DFT results

1. Mg2Rh4TlGe [P4/mmm]: r2SCAN ΔE$_{f}$ -0.48 eV atom⁻¹
2. Sr$_{2}$Pt$_{2}$Al intermetallic [Immm]: r2SCAN atomic volume 23.9 Å³ per atom
3. rubidium titanium oxide (Rb$_{2}$Ti$_{2}$O$_{5}$) [C2/m]: r2SCAN high-frequency dielectric constant 3.39, lowest optical phonon frequency at Γ 60 1/cm, max. Gamma-point phonon frequency (incl. LO/TO splitting) 923 1/cm
4. Li$_{2}$Cd$_{3}$SiAs$_{4}$ [I-42m]: r2SCAN ΔE$_{f}$ -0.35 eV atom⁻¹
5. rubidium bromide (RbBr$_{3}$) [Pnma]: r2SCAN+rVV10 net magnetic moment μ 0.00 μB/atom
6. SbTeI [F-43m]: r2SCAN+rVV10 atomic volume 37.7 Å³ per atom; vs experiment: SbTeI (C2/m): volume = 34.63 Å³/atom (diffraction)
7. bismuth bromide (BiBr$_{3}$) [C2/m]: r2SCAN+rVV10 effective hole mass m$_{h}$* along the direction of largest mass 3.06 m_0, VB1–VB2 splitting at the VBM 0.23 eV, closest approach in energy of the next band to the lowest conduction band in the vicinity of the CBM 0.59 eV, minimum splitting between the top two valence bands near the VBM 0.00 eV, mean effective mass m* of the heavier charge carrier 2.05 m_0, average effective mass m* of the heavier charge carrier relative to that of the lighter one 2.81
8. SbAsS$_{3}$ [Pna2$_{1}$]: r2SCAN+D4 ΔE$_{f}$ -0.22 eV atom⁻¹
9. potassium iridium boride (KIr$_{2}$B$_{2}$) [I4/mmm]: r2SCAN net magnetic moment μ 0.00 μB/atom
10. zirconium technetium antimonide (ZrTcSb) [F-43m]: r2SCAN net magnetic moment μ 0.00 μB/atom
11. indium bromide (InBr) [P4/nmm]: optB86b-vdW atomic volume 30.7 Å³ per atom; vs experiment: InBr (Cmcm): volume = 32.67 Å³/atom (diffraction)
12. LiP [P21/c]: r2SCAN ΔE$_{f}$ -0.61 eV atom⁻¹
13. bismuth fluoride (BiF$_{3}$) [P6$_{3}$/mmc]: r2SCAN+rVV10 lowest optical phonon frequency -14 1/cm, max. Gamma-point phonon frequency (incl. LO/TO splitting) 465 1/cm
14. CsGeAs$_{3}$O$_{6}$ [R3m]: r2SCAN net magnetic moment μ 0.00 μB/atom
15. Zn$_{2}$GaSbO$_{6}$ [R3]: r2SCAN density ρ 6.66 g/cm^3, energy relative to competing phases 42 meV per atom, cohesive energy of the solid 4.25 eV atom⁻¹
16. Cs2K2CdP2 [R-3m]: r2SCAN+rVV10 ΔE$_{f}$ -0.44 eV atom⁻¹
17. HoMgAu intermetallic [P-62m]: r2SCAN (remark: 4f moments left out) net magnetic moment μ 0.00 μB/atom
18. potassium barium iridium hydride (KBaIrH$_{6}$) [P4/nmm]: r2SCAN density ρ 4.68 g/cm^3, cohesive energy of the solid 3.31 eV atom⁻¹
19. barium sulfide (BaS$_{2}$) [C2/c]: HSE06 ΔE$_{f}$ -1.60 eV atom⁻¹
20. ScMgIn intermetallic [P-62m]: r2SCAN room-temperature resistivity 37.5 μΩ·cm
21. LuZrO$_{3}$F [P2$_{1}$]: r2SCAN atomic volume 12.4 Å³ per atom
22. Li$_{5}$NdB$_{16}$O$_{28}$ [P1]: r2SCAN density ρ 2.75 g/cm^3, energy relative to competing phases 35 meV per atom
23. Ra$_{5}$Ba$_{3}$Te$_{8}$I$_{8}$ [Cm], gap: HSE06, wavelength: 589, thickness: 500: r2SCAN with independent particles and HSE06's gap, at long wavelengths long-wavelength refractive index (IPA) 2.66, static birefringence Δn (IPA) 0.646
24. LiYF4 [I41/a]: r2SCAN+rVV10 computed minimum vertical gap between the valence and conduction bands 8.93 eV; vs experiment: optical gap = 10.5 eV (host band transition energy)